Simulation summary

formula & symmetry & system & theory & remark & result & measured \\
\hline
ScMn2Al4 & I4/mmm & on the lattice of ScMn2Ga4 & MACE-MPA-0 (machine-learned potential) & - & C44 49.82 GPa; Poisson's ratio (Voigt–Reuss–Hill average) 0.201; longitudinal wave velocity of the polycrystalline aggregate 6.242 km s⁻¹; isotropic aggregate V$_{S}$ 3.821 km s⁻¹; θ$_{D}$ from the mean sound velocity 504.7 K & - \\
PbSrBiSbO$_{6}$ & F$\bar{4}$3m, #216 & - & AM05 & - & m$_{h}$* (harmonic average over directions) 0.656 m0 & - \\
Ge2CdS2Te & P-3m1 & - & HSE06 & - & calculated bandgap energy 0.90 eV & - \\
MnFe$_{8}$Pt$_{2}$Pd & Amm2, #38 & - & r2SCAN & not the ground state; doubtful: the cells may differ in a second way, such as a distortion that only some of them made, so their differences needn't come from the stated change & N(E) within ~0.4 eV of E$_{F}$ 0.726 states/eV per atom & - \\
Yb$_{4}$As$_{2}$O & I4/mmm, #139 & - & PBEsol & 4f levels left out & calculated bandgap energy 0.73 eV & - \\
Nb2MnIn & P4/mmm & - & MACE-MPA-0 (machine-learned potential) & - & Voigt–Reuss–Hill shear modulus 32.26 GPa; Young's modulus (Voigt–Reuss–Hill average) 89.45 GPa; C11 220.9 GPa; C12 99.12 GPa; C13 93.09 GPa; C33 177.7 GPa & - \\
NaC9H7O7 & P-1 & -0.5% uniaxial strain along [001] & PBEsol & - & static k value 4.7 & - \\
Co2Pd2Mn & I4mm & - & HISS & - & net magnetization 1.69 μ_B/atom & - \\
LuScCu$_{2}$O$_{2}$Se$_{2}$ & P4mm, #99 & - & PBEsol & - & θ$_{D}$ from the mean sound velocity 292.3 K & - \\
In2AlAsSb2 & F222 & - & PET-OMAD-S (machine-learned potential) & - & heat of formation 0.00 eV per atom & - \\
PdBr$_{2}$ & Pa$\bar{3}$, #205 & - & LDA & - & mean atomic volume 21.1 Å^3/atom & PdBr2 (C2/c): volume = 27.39 Å³/atom (diffraction) \\
SrScIr$_{2}$Ga$_{2}$ & P$\bar{3}$m1, #164 & - & HSE06 & - & N(E) within ~0.2 eV of E$_{F}$ 0.247 states/eV per atom; Voigt–Reuss–Hill shear modulus 46.16 GPa; Young's modulus (Voigt–Reuss–Hill average) 117.3 GPa; C11 197.7 GPa; C12 86.20 GPa; C13 34.36 GPa & - \\